## Ge5STe4 (space group R-3m)
MACE-MPA-0 (machine-learned potential) results
G_VRH: 31.41 GPa
Hill Young's modulus EH: 78.32 GPa
C11: 91.52 GPa
C12: 26.52 GPa
C13: 39.13 GPa
C33: 72.10 GPa

## BeCN2 (space group I-4m2), +4.5% biaxial strain in the (001) plane, other dimensions held
TASK results
calculated energy gap: 5.01 eV

## LiYSTe (space group P3m1)
HLE16 results
calculated energy gap: 2.36 eV

## La3Y2Ta2O12 (space group Cm)
DFT-PBEsol results
incompressibility: 149 GPa

## C15b ZrCu5
DFT-r2SCAN results
a-axis length: 6.825 Å
density: 8.546 g/cm³
average nearest-neighbor distance: 2.541 Å
expt.: a = 6.87 Å

## Fr2AsOCl5 (space group I4mm)
DFT-r2SCAN results
maximum zone-centre vibrational frequency of the computational cell: 872.3 1/cm

## Cd4Al (space group Immm)
BEEF-vdW results
remark: doubtful
density of states within about 0.2 eV of the Fermi energy: 0.355 states/eV per atom

## TiNi2Si (space group P63/mmc), same cell size and shape as ScNi2Si
HISS results
density of states within about 0.2 eV of the Fermi energy: 0.669 states/eV per atom

## Si2CGe (space group R3m)
DFT-r2SCAN results
heat of formation: 0.31 eV per atom

## Ba2MgSeO6 (space group Fm-3m)
M06 results
calculated Eg^dir: 3.619 eV

## SrAgZnGa (space group R3m)
DFT-r2SCAN results
density of states within about 0.2 eV of the Fermi energy: 0.480 states/eV per atom
average vF: 5.816 10⁵ m/s

## Cu2CdGeSeTe3 (space group Cm)
MACE-MPA-0 (machine-learned potential) results
heat of formation: -0.24 eV per atom

## SrPbCdO2ICl (space group Cm), same cell size and shape as CaPbCdO2ICl
DFT-HSE06 results
calculated energy gap: 3.89 eV

## ordered In0.5Ga0.25Al0.25P (space group P3m1), pressure: 8 GPa
GAM results
lowest zone-center optical phonon frequency (negative if imaginary): 47.35 1/cm

## Ge2N2O (space group Imm2), biaxial ε∥ = +1.6%, (001) plane
DFT-PBEsol results
calculated energy gap: 2.41 eV

## In2Ga4AlP7 (space group Imm2)
HISS results
calculated energy gap: 2.35 eV